CoNi$_2$ (R$\bar{3}$m, no. 166), double counting: fixed, kelvin: 600 / r2SCAN+DMFT at 600 K with a fixed double counting, paramagnetic / charge gap of the paramagnetic DMFT solution 0.0 eV
cobalt blue (CoAl$_2$O$_4$), double counting: following, kelvin: 600 / r2SCAN+DMFT at 600 K, paramagnetic / charge gap of the paramagnetic DMFT solution 5.9 eV / maximum persistent local moment μ$_{loc}$ (one Cartesian component, paramagnetic DMFT) 2.86 Bohr magnetons / largest unscreened (instantaneous) local moment along one axis within DMFT 2.89 Bohr magnetons [expt.: CoAl2O4 (Fd-3m): band gap = 3.9 eV (powder, nanostructure, diffuse reflectance)]
HfMnCo4 (F-43m), double counting: fixed, kelvin: 600 / r2SCAN+DMFT at 600 K with a fixed double counting, paramagnetic / charge gap of the paramagnetic DMFT solution 0.0 eV / maximum persistent local moment μ$_{loc}$ (one Cartesian component, paramagnetic DMFT) 3.60 Bohr magnetons / largest unscreened (instantaneous) local moment along one axis within DMFT 3.76 Bohr magnetons
Mn$_3$Fe$_2$Ge$_2$Si (Cmcm, no. 63), double counting: fixed, kelvin: 600 / r2SCAN+DMFT at 600 K with a fixed double counting, paramagnetic / charge gap of the paramagnetic DMFT solution 0.0 eV / largest unscreened (instantaneous) local moment along one axis within DMFT 3.06 Bohr magnetons
La$_2$TiVO$_6$ (P2$_1$/c, no. 14), double counting: fixed, kelvin: 600 / r2SCAN+DMFT at 600 K with a fixed double counting, paramagnetic / charge gap of the paramagnetic DMFT solution 0.0 eV / maximum persistent local moment μ$_{loc}$ (one Cartesian component, paramagnetic DMFT) 2.56 Bohr magnetons / largest unscreened (instantaneous) local moment along one axis within DMFT 2.73 Bohr magnetons
Rb$_2$NaRuBr$_6$ (P2$_1$/c, no. 14), double counting: following, kelvin: 600 / PBEsol+DMFT at 600 K, paramagnetic / charge gap of the paramagnetic DMFT solution 0.4 eV / maximum persistent local moment μ$_{loc}$ (one Cartesian component, paramagnetic DMFT) 0.90 Bohr magnetons / largest unscreened (instantaneous) local moment along one axis within DMFT 1.47 Bohr magnetons
MnFeAs (F$\bar{4}$3m, no. 216), double counting: fixed, kelvin: 600 / r2SCAN+DMFT at 600 K with a fixed double counting, paramagnetic / charge gap of the paramagnetic DMFT solution 0.0 eV / maximum persistent local moment μ$_{loc}$ (one Cartesian component, paramagnetic DMFT) 2.76 Bohr magnetons / largest unscreened (instantaneous) local moment along one axis within DMFT 3.16 Bohr magnetons
Ca$_2$Ni$_9$B (P6/mmm, no. 191), double counting: fixed, kelvin: 600 / PBEsol+DMFT at 600 K with a fixed double counting, paramagnetic / charge gap of the paramagnetic DMFT solution 0.0 eV / mass enhancement m*/m from DFT+DMFT 1.87 / electronic specific heat coefficient γ per formula unit from dynamical mean-field theory 70.8 mJ/(mol K²) / maximum persistent local moment μ$_{loc}$ (one Cartesian component, paramagnetic DMFT) 0.33 Bohr magnetons / largest unscreened (instantaneous) local moment along one axis within DMFT 1.01 Bohr magnetons
TiFeSb (F$\bar{4}$3m, no. 216), double counting: fixed, kelvin: 600 / r2SCAN+DMFT at 600 K with a fixed double counting, paramagnetic / charge gap of the paramagnetic DMFT solution 0.0 eV / maximum persistent local moment μ$_{loc}$ (one Cartesian component, paramagnetic DMFT) 1.03 Bohr magnetons
Fe$_2$GaB$_2$ (Cmmm, no. 65), double counting: fixed, kelvin: 600 / r2SCAN+DMFT at 600 K with a fixed double counting, paramagnetic / charge gap of the paramagnetic DMFT solution 0.0 eV
Ti$_4$Co$_9$Al$_3$ (Pm$\bar{3}$m, no. 221), double counting: fixed, kelvin: 600 / r2SCAN+DMFT at 600 K with a fixed double counting, paramagnetic / charge gap of the paramagnetic DMFT solution 0.0 eV
V3As2O9 (P4bm), double counting: following, kelvin: 600 / r2SCAN+DMFT at 600 K, paramagnetic / charge gap of the paramagnetic DMFT solution 1.6 eV / maximum persistent local moment μ$_{loc}$ (one Cartesian component, paramagnetic DMFT) 1.03 Bohr magnetons / largest unscreened (instantaneous) local moment along one axis within DMFT 1.59 Bohr magnetons